At the rev-vdW-DF2 level, Nb<sub>2</sub>S<sub>2</sub>TeSe (R3m, #160) ((2+2) SL) shows a density of states within about 0.4 eV of the Fermi level of 0.749 states/eV per atom. At the r2SCAN meta-GGA level, BaSrW<sub>2</sub>O<sub>6</sub> (P4/mmm, #123) shows a density of states within about 0.4 eV of the Fermi level of 0.329 states/eV per atom. At the MS2 level, AgPt (P4/mmm, #123) ((1+1) SL) (remark: doubtful) shows a density of states within about 0.4 eV of the Fermi level of 0.674 states/eV per atom. At the rSCAN level, stannite Cu<sub>2</sub>MnSnS<sub>4</sub> (I-42m, #121) shows a density of states within about 0.4 eV of the Fermi level of 0.080 states/eV per atom, a spin polarisation near the Fermi level of 9.75 % and a largest spin moment on one atom of 4.291 μB. In the lab, it shows an ordered moment of 4.28 μB (for Mn, at 2 K, by neutron diffraction, on a single crystal).